Calculated properties

Sc₃Ni₃Zn (space group Cmcm, #63) | r²SCAN | net moment 0.00 μB/atom
MnNiSi (space group P6₃/mmc, #194) | r²SCAN | net moment 0.00 μB/atom; vs observed: MnNiSi (Pnma): net moment 0.873 μB/atom
ZnAlSbTe (space group R3m, #160) | HSEsol | net moment 0.00 μB/atom
YMgIn (space group P6₃/mmc, #194) | r²SCAN | net moment 0.00 μB/atom
LaHfRh (space group Pnma) | r2SCAN+rVV10 | net moment 0.00 μB/atom
K₃LiP₂O₇ (space group C222₁, #20) | r2SCAN+rVV10 | net moment 0.00 μB/atom
Ca2RuGa3 (space group P63/mmc) | r²SCAN | net moment 0.00 μB/atom
MgFeSiO₄ (space group Pnma, #62) | r2SCAN+U | net moment 0.00 μB/atom